Calculations on Zr₂GeSiO₈ (space group I4̄, No. 82) (-1.6% [100] uniaxial strain) with rigid-ion Morse (force field) yield a volume of 10.2 Å³ per atom.

Calculations on Al₂Ga₃InP₆ (space group P3m1, No. 156) with WC yield a hole mass (harmonic mean over directions) of 0.319 m_e.

Calculations on PtS₂ (space group Pa3̄, No. 205) with r²SCAN+D3(BJ) yield a transverse speed of sound in a polycrystal of 2.509 km/s and an elastic Debye temperature of 328.9 K.

With PBEsol, we obtain for SnGe2Te3 (space group Immm) a formation energy of -0.14 eV per atom.

Calculations on CuAl₂ (space group P3̄m1, No. 164) with EAM (force field) (remark: doubtful: it relaxed to a cell whose proportions differ from the given one's by over 8%; without LO-TO splitting) yield a highest zone-center phonon of 277 cm⁻¹.

Calculations on Hg2SSe (space group P3m1) with Stillinger-Weber (force field) yield an elastic constant C44 of 19.17 GPa, a Poisson's ratio (Hill average) of 0.340, a longitudinal speed of sound in a polycrystal of 3.313 km/s, a transverse speed of sound in a polycrystal of 1.631 km/s and an elastic Debye temperature of 182.7 K.

Calculations on GeSiC₂ (space group R3m, No. 160) with PBE0 yield a computed smallest direct gap of 4.392 eV.

With PBEsol, we obtain for NbGaC₂ (space group P6₃mc, No. 186) (+1.5% isotropic strain within the (112̄0) plane) (remark: doubtful) an energy relative to the unstrained cell of 3.783 meV/atom.

Calculations on HgPb₂SeTe₂ (space group I4mm, No. 107) with LDA yield a density of states within about 0.2 eV of the Fermi level of 0.461 states/eV per atom.

Calculations on GeSi₅N₈ (space group I4̄, No. 82) (-2% isotropic strain within the (110) plane) with SevenNet-l3i5+D3(BJ) (machine-learned potential) yield an energy relative to the unstrained cell of 13.48 meV/atom and a mean in-plane stress, positive in tension of -11.33 GPa.

With PBEsol, we obtain for InAl3O6 (space group R3) an electron effective mass of 0.36 electron masses.

With PBE, we obtain for PbAgGd (space group P6₃/mmc, No. 194) (lattice fixed to that of GdCuPb) a largest spin moment on one atom of 6.797 μB.

With r²SCAN+D3(BJ), we obtain for ScLi (space group P4/nmm, No. 129) (17% unlike-species pairs, P4/nmm ordering) a density of states within about 0.2 eV of the Fermi level of 1.202 states/eV per atom.

With MACE-MPA-0+D3(BJ) (machine-learned potential), we obtain for Al₂Ga₂PSb₃ (space group Pm, No. 6) (+0.75% isotropic strain within the (001) plane) a lowest optical phonon at the zone centre (negative if imaginary) of 51.68 cm⁻¹.

Experiment gives Li2Ca (Fd-3m) at ambient pressure a volume of 28.94 Å³/atom (diffraction). Calculations on Li₂Ca (space group Fd3̄m, No. 227) (external pressure of 1.5 GPa) with AM05 yield a volume of 25.3 Å³ per atom.

Calculations on GeCdZn₄O₆ (space group R3, No. 146) with CHGNet 0.3.0 (machine-learned potential) yield a shear modulus (Hill average) of 20.77 GPa, a Young's modulus (Hill average) of 57.63 GPa, an elastic constant C11 of 115.2 GPa, an elastic constant C12 of 74.69 GPa, an elastic constant C13 of 57.93 GPa and an elastic constant C33 of 158.3 GPa.

Calculations on MoWO₆ (space group P4mm, No. 99) (+2% isotropic strain within the (001) plane) with PET-OMAD-S (machine-learned potential) yield a volume of 14.3 Å³ per atom.

With HSE03, we obtain for Mn₂CaSi₄O₁₂ (space group C2, No. 5) a magnetic moment of 0.42 μB per atom.

With PBEsol, we obtain for Mo₅ZrN₆ (space group C2/m, No. 12) (+1.6% isotropic strain within the (001) plane) a density of states within about 0.4 eV of the Fermi level of 0.405 states/eV per atom, an energy relative to the unstrained cell of 9.946 meV/atom and a mean in-plane stress, positive in tension of 9.808 GPa.

Calculations on TiZrPb₂O₆ (space group Pmm2, No. 25) with PBEsol yield a longest distance from Zr to its first shell of neighbours of 2.295 Å.

With PBE, we obtain for NbTaLi₂O₆ (space group R3, No. 146) a formation energy of -2.61 eV per atom.

Experimentally, CaSi2 (P-3m1) has a volume of 22.25 Å³/atom (diffraction). Calculations on 6R-CaSi2 (space group R-3m) with PBEsol yield a volume of 21.3 Å³ per atom.

With vdW-DF2, we obtain for AlCuAg (space group P3m1, No. 156) a density of states within about 0.2 eV of the Fermi level of 0.295 states/eV per atom and a mean Fermi velocity of 9.618 10⁵ m/s.

Calculations on YRbOSe (space group Pmm2, No. 25) with HSEsol yield a computed band gap of 1.59 eV.